Within r2SCAN meta-GGA, ordered In₀.₂₅Ga₀.₇₅Sb in P-43m is found to have an a-axis lattice constant of 6.241 angstrom.
Within GGA-PBE, Si substituting for P in InP in I-4m2 (under -1.5% of biaxial strain in the (001) plane, 1 in 16) (remark: doubtful) is found to have a ΔE_sub of 1.7 eV.
Within r2SCAN+rVV10, Al₁₃Os₄ in P-1 is found to have a density of states within about 0.4 eV of the Fermi energy of 0.233 states/eV per atom.
InGaAl₂O₆ in Cm was studied in GGA-PBEsol, where its CBM effective mass equals 0.29 m0.
Within GGA-PBE, beta-Sn in I41/amd is found to have a density of states within about 0.2 eV of the Fermi energy of 0.502 states/eV per atom and a Fermi velocity averaged over the Fermi surface of 12.38 10⁵ m/s.
Within PET-OMat-S (machine-learned potential), a neutral nitrogen vacancy in soda niter (NaNO₃) (30-atom supercell, elemental reference states) is found to have an E_f of 2.9 eV.
the TiNiSi₄(11-20) surface in R-3m (t_film = 7.3 Å) was studied in GGA-PBEsol, where its average distance from each atom to its closest neighbor equals 2.322 angstrom, its film thickness t from the outermost nuclear positions equals 5.500 angstrom and its separation of the closest pair of atoms equals 2.258 angstrom.
Within rev-vdW-DF2, a two-dimensional (2D) nanosheet of LiNH₂O₃ in P2₁/c (layer count 2) (remark: doubtful) is found to have a directional harmonic mean hole mass ⟨1/m_h*⟩⁻¹ of 3.822 m0.
VW3Ge2Si6 in C2/m was studied in GGA-PBEsol, where its B_0 equals 210 GPa.
Within WC, Mn₂Fe₃ in C2/m is found to have a density of states within about 0.2 eV of the Fermi energy of 1.621 states/eV per atom.
Within DFT-LDA, a neutral As vacancy (4-fold site) in CsCd4As3 in R-3m (32-atom cell, from the pure elements) (remark: doubtful: it includes the strain energy of another functional's geometry) is found to have an E_f of 1.4 eV.
ordered In₀.₂Al₀.₈Sb in Cm was studied in GGA-PBEsol, where its a-axis lattice constant equals 7.638 angstrom, its b-axis lattice constant equals 4.412 angstrom and its unit cell dimension c equals 18.17 angstrom.
Within PBE+D3(BJ), ZrSnS₂Se₂ in Pm is found to have an a-axis lattice constant of 5.938 angstrom, a b-axis lattice constant of 3.680 angstrom, a unit cell dimension c of 6.568 angstrom, a calculated density of 4.998 g/cc, an average distance from each atom to its closest neighbor of 2.581 angstrom and a conventional unit cell angle β of 91.04 degrees.
A two-dimensional (2D) nanosheet of SbVSe₄ in P2/m (1-layer-thick film) was studied in GGA-PBE (remark: doubtful), where its degree of spin polarisation around E_F equals 36.78 %.
Experimentally, undoped Si3N4 (P31c) has an optical gap of 5.6 eV (powder, diffuse reflectance edge). Within vdW-DF-cx, substitutional sulfur on the nitrogen site (site 1 of 4) in α-trisilicon tetranitride in P31c (substitution level 1/16) (remark: doubtful: the moment doesn't fit the electron count, so bands are partly filled on this k-mesh) is found to have a calculated maximum gap around the Fermi energy of 3.380 eV and a calculated electronic gap between occupied and empty levels of 0.000 eV.
Measurements on YAs (Fm-3m) find a volume of 24.21 Å³/atom (diffraction). Within GGA-PBEsol, rock-salt yttrium monoarsenide in Fm-3m is found to have a cell volume per atom of 24 Å³ per atom.
Within PBE+D3(BJ), the ordered Ge₀.₅Si₀.₅O₂(010) surface in Cmmm (t_film = 9.2 Å) is found to have an electron affinity of 5.6 eV.
Within r2SCAN+rVV10, a (010) thin film of IrNiSi₂ (thickness ≈ 12 Å, indices referred to the ordered cell, Pt substituted for the outermost Ir) is found to have a density of states within about 0.2 eV of the Fermi energy of 0.363 states/eV per atom.
Substitutional tantalum on the tungsten site in WReO₆ in P4/mbm (substitution level 1/4) was studied in GGA-PBEsol, where its density of states within about 0.4 eV of the Fermi energy equals 0.138 states/eV per atom.
Substitutional scandium on the molybdenum site in WMoSTe₃ in P3m1 (substitution level 1/4) was studied in vdW-DF-cx (remark: doubtful: it includes the strain energy of another functional's geometry), where its ΔE_sub equals -0.6 eV.
A neutral hafnium-on-titanium antisite in Hf₂ZrTiO₈ in I-4 (48-atom supercell, elemental reference states) was studied in PW91 (remark: doubtful: it includes the strain energy of another functional's geometry), where its E_f equals -0.8 eV.
Substitutional copper on the platinum site in half-Heusler TiPtGe in F-43m (substitution level 1/8) was studied in GGA-PBE, where its a-axis lattice constant equals 5.968 angstrom, its average distance from the dopant site to its 8 nearest neighbors equals 2.538 angstrom and its change in cell volume per atom equals -1.011 %.
Within GGA-PBE, the wolfram(110) surface in Im-3m (t_film = 11.3 Å) is found to have a density of states within about 0.2 eV of the Fermi energy of 0.689 states/eV per atom.
Al substituting for Sn (next to 3 S and 3 Se) in TiSn2S4Se2 in P3m1 (12.5% Al) was studied in HSE06 hybrid DFT, where its calculated maximum gap around the Fermi energy equals 0.610 eV and its calculated electronic gap between occupied and empty levels equals 0.000 eV.